Calculated properties

At the r2SCAN meta-GGA level, Sr2ScPd4Ge3 (space group P-4m2) (remark: metallic, and in good metals electrons carry most of the heat) shows a Pugh's ductility index (B/G) of 2.80, a longitudinal sound velocity of 4.35 km s⁻¹, a transverse sound velocity of 2.14 km s⁻¹, an average sound speed v_avg of 2.40 km s⁻¹, a ΘD of 262 K and a minimum lattice thermal conductivity of 0.64 W m⁻¹ K⁻¹.
According to r²SCAN+U, TbFe3(BO3)4 (space group R32) has a Pugh's ductility index (B/G) of 3.05, a longitudinal sound velocity of 7.50 km s⁻¹, a transverse sound velocity of 3.58 km s⁻¹, an average sound speed v_avg of 4.03 km s⁻¹, a ΘD of 557 K and a minimum lattice thermal conductivity of 1.8 W m⁻¹ K⁻¹.
In the lab, NbSeS (alloy, P63/mmc) shows a Debye temperature of 236 K (calorimetric, T^3 term of the normal-state low-temperature heat capacity). According to r²SCAN+rVV10, NbSeS (space group #164) (remark: metallic, and in good metals electrons carry most of the heat) has a Pugh's ductility index (B/G) of 1.70, a longitudinal sound velocity of 4.00 km s⁻¹, a transverse sound velocity of 2.30 km s⁻¹, an average sound speed v_avg of 2.55 km s⁻¹, a ΘD of 275 K and a minimum lattice thermal conductivity of 0.63 W m⁻¹ K⁻¹.
According to r2SCAN meta-GGA, SrCuGa₂ (space group #63) (remark: metallic, and in good metals electrons carry most of the heat) has a Pugh's ductility index (B/G) of 1.90, a longitudinal sound velocity of 4.08 km s⁻¹, a transverse sound velocity of 2.27 km s⁻¹, an average sound speed v_avg of 2.53 km s⁻¹, a ΘD of 273 K and a minimum lattice thermal conductivity of 0.63 W m⁻¹ K⁻¹.
According to r2SCAN meta-GGA, CaFeRuSi2 (space group I-4m2) (remark: metallic, and in good metals electrons carry most of the heat) has a Pugh's ductility index (B/G) of 1.78, a longitudinal sound velocity of 6.42 km s⁻¹, a transverse sound velocity of 3.64 km s⁻¹, an average sound speed v_avg of 4.04 km s⁻¹, a ΘD of 475 K and a minimum lattice thermal conductivity of 1.2 W m⁻¹ K⁻¹.
At the r²SCAN+rVV10 level, K2ZnBr4 (space group P21) shows a Pugh's ductility index (B/G) of 2.30, a longitudinal sound velocity of 2.57 km s⁻¹, a transverse sound velocity of 1.35 km s⁻¹, an average sound speed v_avg of 1.51 km s⁻¹, a ΘD of 141 K and a minimum lattice thermal conductivity of 0.29 W m⁻¹ K⁻¹.
According to r2SCAN meta-GGA, Sc₃MnSi₃ (space group #12) (remark: metallic, and in good metals electrons carry most of the heat) has a Pugh's ductility index (B/G) of 1.37, a longitudinal sound velocity of 7.34 km s⁻¹, a transverse sound velocity of 4.46 km s⁻¹, an average sound speed v_avg of 4.93 km s⁻¹, a ΘD of 566 K and a minimum lattice thermal conductivity of 1.3 W m⁻¹ K⁻¹.
At the r2SCAN meta-GGA level, Hf9W4Fe (space group P63/mmc) (remark: metallic, and in good metals electrons carry most of the heat) shows a Pugh's ductility index (B/G) of 2.62, a longitudinal sound velocity of 3.89 km s⁻¹, a transverse sound velocity of 1.96 km s⁻¹, an average sound speed v_avg of 2.19 km s⁻¹, a ΘD of 242 K and a minimum lattice thermal conductivity of 0.60 W m⁻¹ K⁻¹.
According to r2SCAN meta-GGA, CaBi₂SnO₆ (space group #146) has a Pugh's ductility index (B/G) of 3.24, a longitudinal sound velocity of 3.82 km s⁻¹, a transverse sound velocity of 1.79 km s⁻¹, an average sound speed v_avg of 2.01 km s⁻¹, a ΘD of 244 K and a minimum lattice thermal conductivity of 0.68 W m⁻¹ K⁻¹.
According to r2SCAN meta-GGA, Zr2AgAu (space group Pmma) (remark: metallic, and in good metals electrons carry most of the heat) has a Pugh's ductility index (B/G) of 2.29, a longitudinal sound velocity of 4.45 km s⁻¹, a transverse sound velocity of 2.34 km s⁻¹, an average sound speed v_avg of 2.62 km s⁻¹, a ΘD of 287 K and a minimum lattice thermal conductivity of 0.69 W m⁻¹ K⁻¹.
According to r²SCAN+rVV10, Rb4La3CeSe8 (space group R-3m) has a Pugh's ductility index (B/G) of 1.71, a longitudinal sound velocity of 3.70 km s⁻¹, a transverse sound velocity of 2.12 km s⁻¹, an average sound speed v_avg of 2.36 km s⁻¹, a ΘD of 218 K and a minimum lattice thermal conductivity of 0.43 W m⁻¹ K⁻¹.
According to r2SCAN meta-GGA, Hf₂MnRh (space group #123) (remark: metallic, and in good metals electrons carry most of the heat) has a Pugh's ductility index (B/G) of 2.14, a longitudinal sound velocity of 4.79 km s⁻¹, a transverse sound velocity of 2.57 km s⁻¹, an average sound speed v_avg of 2.87 km s⁻¹, a ΘD of 337 K and a minimum lattice thermal conductivity of 0.86 W m⁻¹ K⁻¹.
According to r2SCAN meta-GGA, CrPd6In (space group P4/mmm) (remark: metallic, and in good metals electrons carry most of the heat) has a Pugh's ductility index (B/G) of 3.33, a longitudinal sound velocity of 4.58 km s⁻¹, a transverse sound velocity of 2.12 km s⁻¹, an average sound speed v_avg of 2.39 km s⁻¹, a ΘD of 286 K and a minimum lattice thermal conductivity of 0.79 W m⁻¹ K⁻¹.
According to r²SCAN+rVV10, SnIrTe₄ (space group #12) (remark: metallic, and in good metals electrons carry most of the heat) has a Pugh's ductility index (B/G) of 2.21, a longitudinal sound velocity of 3.12 km s⁻¹, a transverse sound velocity of 1.66 km s⁻¹, an average sound speed v_avg of 1.85 km s⁻¹, a ΘD of 182 K and a minimum lattice thermal conductivity of 0.39 W m⁻¹ K⁻¹.
At the r²SCAN+U+rVV10 level, VBr₃ (space group #2) shows a Pugh's ductility index (B/G) of 1.62, a longitudinal sound velocity of 2.79 km s⁻¹, a transverse sound velocity of 1.62 km s⁻¹, an average sound speed v_avg of 1.80 km s⁻¹, a ΘD of 178 K and a minimum lattice thermal conductivity of 0.37 W m⁻¹ K⁻¹.
According to r2SCAN meta-GGA, V₆MoSi (space group #200) (remark: metallic, and in good metals electrons carry most of the heat) has a Pugh's ductility index (B/G) of 2.76, a longitudinal sound velocity of 6.77 km s⁻¹, a transverse sound velocity of 3.35 km s⁻¹, an average sound speed v_avg of 3.76 km s⁻¹, a ΘD of 471 K and a minimum lattice thermal conductivity of 1.3 W m⁻¹ K⁻¹.